Simulation summary

At the isotropic Eliashberg theory in r2SCAN level, ThCr2Si2-type ScCo2Si2 shows a superconducting temperature by isotropic Eliashberg theory of 0.0 K.
At the r²SCAN level, rhombohedral Zr3NbCo8 (space group R3m, no. 160) shows a magnetic moment of 0.79 μB per atom.
According to an optimally tuned hybrid with spin-orbit coupling, SiSe (space group Cmc21) has a calculated band gap of 1.28 eV.
According to HSE, double perovskite Ca2ScSbO6 has a magnetic moment of 0.00 μB per atom.
According to r²SCAN, CsSbS2 (space group P21/c) (remark: without LO-TO splitting) has a highest zone-center phonon of 381 cm⁻¹.
At the r²SCAN level, the hexagonal MgHgIn(10-10) surface (space group P-62m, no. 189) shows a work function of 4.03 eV.
At the r2SCAN+U level, CrVO4-type VPO4 (space group Cmcm) shows a formation energy of -2.57 eV per atom.
At the r²SCAN level, the hexagonal Nb2RuAl3(10-10) surface (space group P6_3/mmc, no. 194) shows a surface energy of 1.89 J/m².
When BaCuSi2O6 (I41/acd) is measured, the volume is 13.86 Å³/atom (diffraction). According to r²SCAN, Han purple (BaCuSi2O6) (space group I4/mmm, no. 139) has a volume of 13.9 Å³ per atom.
At the G0W0 with spin-orbit coupling level, tetragonal Zn2GeSe4 (space group I-42m, no. 121) shows a calculated band gap of 2.76 eV.
At the r2SCAN+rVV10 level, monoclinic Sn5Te6 (space group C2/m, no. 12) shows a volume of 32.1 Å³ per atom.
According to r²SCAN, monoclinic Ca2Ru3O8 (space group C2/m, no. 12) has a magnetic moment of 0.00 μB per atom.
In experiments on PbO (Pbcm), the density is 9.641 g/cm³ (massicot (β), X-ray density). In experiments on PbO (P4/nmm), the smallest direct gap is 2.84 eV (300 K, optical absorption). According to HSE06+D3, β-PbO (space group Pbcm) has a calculated least direct gap of 3.20 eV, a density of 10.03 g/cm³ and an energy above competing phases of 10 meV/atom.
At the Boltzmann equation in r2SCAN+U level, monoclinic MoP2O7 (space group C2, no. 5) shows a share of the lattice thermal conductivity that is tunnelling between modes at 300 K by the Boltzmann equation in r2SCAN+U of 3.00 % and a mean width of the phonons, as a share of their frequency, at 300 K by the Boltzmann equation in r2SCAN+U of 1.70 %.
At the r2SCAN+rVV10 level, the rhombohedral TlGe3SbTe5(0001) surface (space group R3m, no. 160) (remark: may be polar) shows a surface energy of 0.39 J/m².
According to r2SCAN+rVV10, trigonal Sb2Se (space group P-3m1, no. 164) has a density of 6.14 g/cm³, an energy above competing phases of 19 meV/atom, a cohesive energy of 2.89 eV/atom and a states at Fermi level of 0.04 per eV per atom.
According to HSE, orthorhombic Bi2SeS2 (space group Pnma, no. 62) has a volume of 28.1 Å³ per atom.
At the r²SCAN level, the (31-1) surface of Zn2Sn2Sb3P (space group C2) shows a surface energy of 0.51 J/m².
According to r2SCAN+U, mullite-type YMn2O5 has a free path beyond which half of the heat is carried at 300 K by the Boltzmann equation in r2SCAN+U of 67.2 nm, a share of the heat-carrying phonons' scattering that is by four-phonon collisions at 300 K by the Boltzmann equation in r2SCAN+U of 2.8 % and a rise in the lattice thermal conductivity in r2SCAN+U at 300 K with one isotope of each element of 0.36 %.
According to r2SCAN, for the best-conducting or the mean polarisation, cubic GaTa3N4 (space group Pm-3m, no. 221) (remark: above a zero of ε1 at 3.75 eV that is too damped to count) has an energy of the lowest plasmon for the best-conducting or the mean polarisation of 16.60 eV.
According to ensemble Monte Carlo (on r2SCAN's valleys corrected by HSE06), spinel Y2MgTe4 has a fall of the electrons' velocity between the field of its maximum and twice that field of 26 %, a maximum drift velocity of electrons of 1.09 10⁷ cm/s, a field at which electrons reach 90% of their maximum velocity of 64 kV/cm, an electron mobility along the field by Monte Carlo of 170 cm²/(V s), a field at the electrons' peak velocity of 84 kV/cm and a mean energy of electrons at 100 kV/cm of 0.478 eV.
At the HSEsol level, monoclinic AgCdAlTe3 (space group Cm, no. 8) shows a static dielectric constant of 9.6.
At the r2SCAN+rVV10 level, monoclinic InSb3Se6 (space group P2_1/m, no. 11) shows a density of 5.75 g/cm³, an energy above competing phases of 12 meV/atom and a cohesive energy of 3.10 eV/atom.
At the r2SCAN+DMFT at 600 K with a fixed double counting, paramagnetic, with an assumed rate for phonons level, ScHf3Co8 (space group R3m) (remark: with mostly assumed scattering) shows a resistivity at 600 K by DMFT of 63 μΩ cm and a Seebeck coefficient at 600 K by DMFT of -18.8 μV/K.